Sr3MnN3 [P63/m], -0.5% (0001) biaxial strain | PET-OMat-S (machine-learned potential) | volume 19.4 Å^3/atom
Al5P4Sb [R3m] | HSE06 | calculated bandgap 0.57 eV
Zn2PN3 [Cmce] | DD-PBE0 | calculated bandgap 2.81 eV; vs expt.: Zn2PN3 (Cmc21): band gap 3.8 eV (powder, 295 K, diffuse reflectance)
La4AlSiNO8 [P21/c] | PBEsol | bulk modulus B 120 GPa
SrIn [R-3m], started as R-3m | PET-OMAD-S (machine-learned potential) | modulus of rigidity (Hill average) 19.91 GPa | polycrystalline Young's modulus (Hill) 47.77 GPa | elastic stiffness c11 54.62 GPa | elastic stiffness c12 18.95 GPa | elastic stiffness c13 15.74 GPa | elastic stiffness c33 35.07 GPa
Ti3MoRu3Co [P4mm] | MS-B86bl | average DOS within approximately ±0.2 eV of the Fermi level 0.418 states/eV per atom | spin polarisation near the Fermi level 17.07 % | largest local magnetic moment (spin contribution) 1.655 Bohr magnetons
C10H6As4S4 [Fmmm] | r2SCAN+D3(BJ)-ATM | volume 16.7 Å^3/atom
Tl4MnSnF12 [R-3m], +1% biaxial strain in the (0001) plane | MACE-MPA-0 (machine-learned potential) | volume 20.0 Å^3/atom
Li8Ga [I4/mmm] | PBEsol (remark: doubtful) | average nearest-neighbor distance 2.854 Å | mean bond length between the Ga site and its 12 nearest neighbours 2.868 Å
D022 Mn3Ga, under an applied pressure of 4 GPa | PET-OMat-S (machine-learned potential) | volume 12.1 Å^3/atom
LaCuGa3 [I4mm], uniaxial [110] strain of +1% | TPSS | calculated bandgap 0.00 eV; vs expt.: unstrained LaCuGa3 (I4mm): band gap 0 eV (a metal, no gap)
NiAg2CuAl4 [P3m1] | PBEsol | average DOS within approximately ±0.2 eV of the Fermi level 0.202 states/eV per atom
Sr3ZnO4 [Pm-3m] | r2SCAN | volume 15.7 Å^3/atom
Ru2Ir9Co [P4/mmm], +2.4% (001) biaxial strain | PBEsol | unit-cell edge length a 3.886 Å | c 11.16 Å | mass density 19.61 g/cm³ | average nearest-neighbor distance 2.680 Å | minimum first-shell coordination distance d_min of Co 2.673 Å | longest Co bond length in the first coordination shell 2.748 Å
Ti8C2N3 [C2/m], +1.5% biaxial strain in the (001) plane | TM | calculated bandgap 0.00 eV
Ba2RuCoO6 [Fm-3m] | WC | total magnetic moment per atom 0.53 Bohr magnetons per atom